Computed values

titanium disulfide (space group R3m); HSE12; calculated min. direct gap: 2.041 eV
PbCd2ZnSe4 (space group Pm); HSE06; calculated min. direct gap: 1.998 eV
CdHgS2 (space group C2), +2.4% biaxial strain in the (010) plane; HSE12; calculated min. direct gap: 1.973 eV
ordered KCsS0.5Se0.5 (space group P4mm); LDA; calculated min. direct gap: 1.899 eV
Rb2AsOF5 (space group I4mm); HSE06; calculated min. direct gap: 5.476 eV
lithium bismuthide (space group P63/mmc); mBJ+SOC; calculated min. direct gap: 0.961 eV
LuScNb2O8 (space group I-4m2); HSE06; calculated min. direct gap: 5.300 eV
coesite (silica) (space group C2/c), -1.2% (100) biaxial strain; DD-r2SCANH; calculated min. direct gap: 10.59 eV [lab value: unstrained SiO2 (P42/mnm): optical gap 8.75 eV (single crystal, 290 K, optical absorption threshold)]
MgZn2S3 (space group P3m1), +1% (0001) biaxial strain; DD-r2SCANH; calculated min. direct gap: 4.074 eV
YScAl2N4 (space group C2/m); RS-DDH; calculated min. direct gap: 2.686 eV
CsBa2TlI6 (space group R3); HISS; calculated min. direct gap: 5.091 eV
SrCu2O2 (space group I41/amd), +1.5% (001) biaxial strain; OFR2; calculated min. direct gap: 1.930 eV [lab value: SrCu2O2 (I41/amd): band gap 3.2 eV (p-type)]
MgCd2SeTe2 (space group Cm), at 8 GPa; GW (G0W0@r2SCAN); calculated min. direct gap: 2.665 eV
SrAu2GeS2Se2 (space group C2); HSE06; calculated min. direct gap: 2.168 eV; hole effective mass (harmonic mean over directions): 0.625 mₑ
Rb2NaScCl6 (space group Fm-3m), at the lattice parameters of Rb2NaAlCl6; GW (G0W0@HSE06); calculated min. direct gap: 7.809 eV; median energy of optical transitions: 14.26 eV
ordered Al2CS0.5Se0.5 (space group I-4), +3.6% [100]/[001] shear strain; evGW0@r2SCAN; calculated min. direct gap: 2.480 eV